Simulation summary

manganese bismuthide (MnBi) in P6<sub>3</sub>/mmc, (10-10)-oriented surface, 11.0 Å film | r2SCAN meta-GGA | calculated bandgap energy 0.00 eV; vs measured: bulk MnBi (low-temperature phase, NiAs type, P63/mmc): band gap 0 eV (metallic, no gap)
(001)-oriented tetragonal strontium tungsten oxide surface, 11.8 Å film | HSE06@PBE | calculated bandgap energy 6.19 eV
ScInGa2O6 in R3 | GW (G0W0@PBE) | calculated bandgap energy 4.34 eV
Bi1 Sb1 Se2 Te1 in R-3m, atomically thin sheet, 3 layers | HSE06 hybrid DFT | calculated bandgap energy 0.78 eV; vs measured: bulk Bi1 Sb1 Se2 Te1 (phase not stated): band gap 0.3 eV (single crystal, approximate, bulk gap of topological insulator)
(11-20)-oriented Mg3 S1 Se1 Te1 surface in P3m1, 6.4 Å film | PBE0@PBE | calculated bandgap energy 3.81 eV
Co3 Ni1 Si4 in P2<sub>1</sub> | r2SCAN meta-GGA | calculated bandgap energy 0.00 eV
O2 Pb1 Sn1 in P4mm | rev-vdW-DF2 | calculated bandgap energy 0.74 eV
rocksalt potassium fluoride | GGA-PBE | calculated bandgap energy 6.33 eV; vs measured: band gap 10.7 eV (rocksalt)
massicot (plumbous oxide) | DFT-LDA | calculated bandgap energy 1.90 eV; vs measured: band gap 2.8 eV (massicot (β), approximate value)
WC-type NbN in P-6m2, (11-20) surface, 8.8 Å film | PBE+rVV10L | calculated bandgap energy 0.00 eV; vs measured: bulk NbN (δ, cubic, Fm-3m): band gap 0 eV (a metal, no gap)
(11-20)-oriented rhombohedral perovskite lanthanum gallium oxide surface, 8.4 Å film | GGA-PBE | calculated bandgap energy 2.58 eV; vs measured: bulk LaGaO3 (orthorhombic perovskite, Pnma): band gap 4.4 eV
gallium monophosphide (GaP) | WC | calculated bandgap energy 1.53 eV; vs measured: band gap 2.26 eV (cubic, 300 K)
trigonal tellurium | HSE06 hybrid DFT | calculated bandgap energy 0.58 eV; vs measured: band gap 0.33 eV (0 K, direct)
(100)-oriented Ge2 Hf3 surface in P4/mbm, 10.7 Å film | DFT-LDA | calculated bandgap energy 0.00 eV; vs measured: bulk Ge2 Hf3 (P4/mbm): band gap 0 eV (metallic, no gap)
Al1 In1 P2 in P-4m2 | HSE06@PBE | calculated bandgap energy 2.29 eV; vs measured: In0.5Al0.5P (zincblende random alloy, F-43m): smallest direct gap 2.6 eV (film, low-temperature optical absorption)
In2AlGaP3As in Cm | GW (G0W0@PBE) | calculated bandgap energy 1.39 eV
SiS2, (110) film, about 14 Å thick, with Te for the outermost S | GGA-PBEsol | calculated bandgap energy 1.63 eV
Ge1 Si10 Sn1 in Pm | GGA-PBE | calculated bandgap energy 0.16 eV
Ba6 Bi1 Li1 N2 in P-6m2 | HSE06 hybrid DFT | calculated bandgap energy 0.00 eV
beta-Sn3N4 in P63/m | DFT-LDA | calculated bandgap energy 0.63 eV; vs measured: Sn3N4 (γ, spinel, Fd-3m): band gap 1.55 eV
(100)-oriented monoclinic sodium nickel dioxide surface, 10.1 Å film | HSE06 hybrid DFT | calculated bandgap energy 1.85 eV
(110)-oriented zincblende hafnium(IV) carbide surface, 14.3 Å film | HSE06 hybrid DFT | calculated bandgap energy 0.82 eV
GeSi2N4 in P21/m, (010) surface, 5.9 Å film | GGA-PBEsol | calculated bandgap energy 1.68 eV
hafnium monosilicide (HfSi) in P6<sub>3</sub>/mmc, (10-10)-oriented surface, 9.7 Å film | GGA-PBE | calculated bandgap energy 0.00 eV
(11-20)-oriented Al1 As3 Ga1 In1 surface in P3m1, 8.3 Å film | HSE06@PBE | calculated bandgap energy 1.76 eV
(11-20)-oriented F4 Pb1 Sr1 surface in R-3m, 8.4 Å film | HSE06@PBE | calculated bandgap energy 6.26 eV
Al2 As3 Ga2 Sb1 in Fmm2 | HSE06@PBE | calculated bandgap energy 1.14 eV
tetradymite-type Sb<sub>2</sub>SeTe<sub>2</sub> in R-3m, atomically thin sheet, 2 layers | HSE06 hybrid DFT | calculated bandgap energy 0.61 eV; vs measured: bulk Sb2SeTe2 (R-3m): band gap 0.34 eV (296 K, optical transmission)
elemental ruthenium (Ru), (10-10)-oriented surface, 4.7 Å film | GGA-PBEsol | calculated bandgap energy 0.00 eV; vs measured: bulk Ru (P63/mmc): band gap 0 eV (a metal, no gap)
InGa5Se4S2 in Cm, sheet, 1 layer | PBE+D3(BJ) | calculated bandgap energy 2.03 eV
(11-20)-oriented Al1 Ga1 O3 surface in R3c, 7.3 Å film | vdW-DF | calculated bandgap energy 2.32 eV; vs measured: Al1 Ga1 O3 (alloy, R-3c): band gap 6.45 eV (film, XPS energy-loss onset)
calcium dichloride (CaCl<sub>2</sub>), (001) slab, about 10 Å thick, with Mg for the outermost Ca | GGA-PBEsol | calculated bandgap energy 4.95 eV